Computed values

Within GAM, Na2CsNbO4 [#121] is found to have a volume of 18.9 Å³ per atom.

IrWO5 [#38] was studied in HSE, where its density of states within about 0.2 eV of the Fermi level equals 0.185 states/eV per atom.

Zn3S2Se [#160] (+3% biaxial strain in the (0001) plane) was studied in r²SCAN, where its lattice constant a equals 3.988 Å, its lattice constant c equals 28.07 Å, its density equals 4.372 g/cm³, its mean distance to the nearest neighbour equals 2.369 Å, its shortest distance from Se to its first shell of neighbours equals 2.448 Å and its longest distance from Se to its first shell of neighbours equals 2.463 Å.

Within GGA-PBEsol, Ti6HfNb2In3 [#65] (+2.4% biaxial strain in the (001) plane) is found to have a lowest optical phonon at the zone centre (negative if imaginary) of 39.15 cm⁻¹.

Within vdW-DF-cx, Mn2Ni3Ag [#123] is found to have a net moment of 1.42 μB per atom.

SrSbPO6 [#149] was studied in DFT-LDA, where its computed smallest direct gap equals 3.649 eV.

FePtNi [#107] was studied in HSE (remark: doubtful: it relaxed to a cell whose proportions differ from the given one's by over 8%), where its transverse speed of sound in a polycrystal equals 2.560 km/s and its elastic Debye temperature equals 361.3 K.

Within rev-vdW-DF2, InS [R-3m] (-3% biaxial strain in the (0001) plane) is found to have an energy relative to the unstrained cell of 14.17 meV/atom and a mean in-plane stress, positive in tension of -2.906 GPa.

Within GGA-PBEsol, KNa2PO3S [#8] (-1% biaxial strain in the (001) plane) (remark: without LO-TO splitting) is found to have a top optical phonon of 1030 cm⁻¹.

L12 Fe3Ga (+1% biaxial strain in the (001) plane) was studied in r²SCAN+SOC, where its density of states within about 0.2 eV of the Fermi level equals 0.400 states/eV per atom, its largest spin moment on one atom equals 2.564 μB and its largest orbital moment on one atom, in size equals 0.051 μB. When unstrained Fe3Ga (Fm-3m) is measured, the ordered moment is 2.18 μB (for Fe, 298 K, site D).

Within r²SCAN, TiMo2Ga [#123] is found to have a density of 8.387 g/cm³, a mean distance to the nearest neighbour of 2.680 Å, a lattice constant a of 3.791 Å, a lattice constant c of 4.264 Å and a mean distance from the Mo site to its 12 nearest neighbours of 2.795 Å.

Within WC, wurtzite InP (+1.5% uniaxial strain along [1-100]) is found to have a volume of 25.5 Å³ per atom. Experiment gives unstrained InP (F-43m) a volume of 25.03 Å³/atom (diffraction).

Cs2Li2SeTe [#99] was studied in MS-PBEl, where its mean electron mass equals 0.30 electron masses.

Within vdW-DF3-opt2, Ta2Te [#129] is found to have a volume of 21.6 Å³ per atom.

CaZrP [#129] was studied in r²SCAN+rVV10, where its energy of formation equals -1.08 eV per atom.

As2S2Se [#166] was studied in SG4 (remark: doubtful: it includes the strain energy of another functional's geometry), where its energy of formation equals -0.08 eV per atom.

AlBNP [#156] (-1.5% biaxial strain in the (0001) plane) was studied in PBEsol on HSE06 bands + SOC, where its electron mobility at 300 K (mean over directions) equals 410.9 cm²/(V s), its electron mobility at 300 K (in the strained plane, on average) equals 342.1 cm²/(V s), its electron mobility at 300 K (normal to the strained plane) equals 548.6 cm²/(V s), its hole mobility at 300 K (mean over directions) equals 211.7 cm²/(V s), its hole mobility at 300 K (in the strained plane, on average) equals 293.5 cm²/(V s) and its hole mobility at 300 K (normal to the strained plane) equals 47.93 cm²/(V s).

Within SevenNet-l3i5 (machine-learned potential), HfZr2C3 [#156] (-1.6% biaxial strain in the (0001) plane) is found to have an energy relative to the unstrained cell of 5.658 meV/atom and a mean in-plane stress, positive in tension of -3.489 GPa.

BaCa5Si2O2 [#44] was studied in r²SCAN, where its mean distance from Ba to its 2 nearest neighbours equals 2.639 Å.

Within HSE06+BSE, Lu2Sn2O7 [Fd-3m] is found to have a refractive index at 589 nm with excitons of 2.033.

ZnSc2Hf [#123] (on the lattice of MgSc2Hf) was studied in r²SCAN, where its mean distance to the nearest neighbour equals 3.109 Å and its mean distance from the Zn site to its 12 nearest neighbours equals 3.125 Å.

Within r²SCAN, Ga3AsBi2 [P3m1] is found to have a density of 6.735 g/cm³, a mean distance to the nearest neighbour of 2.600 Å, a lattice constant a of 4.334 Å, a lattice constant c of 10.64 Å and a mean distance from the Bi site to its 4 nearest neighbours of 2.705 Å.

Within HSE06+BSE, MgV2O6 [Amm2] is found to have a binding energy of the lowest direct exciton of 1.924 eV and an energy of the lowest bright exciton of 2.065 eV.

Within HSE, In2Al2N3P [#25] is found to have a computed smallest direct gap of 0.848 eV.

Within GGA-PBEsol, Y2Ge2O7 [#11] is found to have an energy of formation of -2.65 eV per atom.

Within GGA-PBEsol, Ge3P2As [#12] is found to have a density of 4.834 g/cm³, a mean distance to the nearest neighbour of 2.386 Å, a lattice constant a of 14.87 Å, a lattice constant b of 3.755 Å, a lattice constant c of 9.285 Å and a β of the conventional cell of 109.8 °.

IrPdCuGa [#216] was studied in r²SCAN, where its energy of formation equals -0.33 eV per atom.

Within PET-OMat-S (machine-learned potential), Hg3NBr3 [#6] is found to have an energy of formation of -0.08 eV per atom.

BSiPN4 [R3] was studied in PBEsol+D3, where its lowest optical phonon at the zone centre (negative if imaginary) equals 161.6 cm⁻¹.

antiperovskite Ca3SnO [#221] was studied in PET-MAD-S 1.6 (machine-learned potential), where its highest zone-centre vibration of the computed cell equals 353.0 cm⁻¹.

Ti2V3Cu [#166] was studied in r²SCAN, where its density of states within about 0.2 eV of the Fermi level equals 1.065 states/eV per atom.

Within MACE-MPA-0+D3(BJ) (machine-learned potential), Cu2HgIn2Se5 [#8] is found to have a shear modulus (Hill average) of 15.66 GPa, a Young's modulus (Hill average) of 42.99 GPa, a Poisson's ratio (Hill average) of 0.373, a longitudinal speed of sound in a polycrystal of 3.522 km/s, a transverse speed of sound in a polycrystal of 1.585 km/s and an elastic Debye temperature of 181.1 K.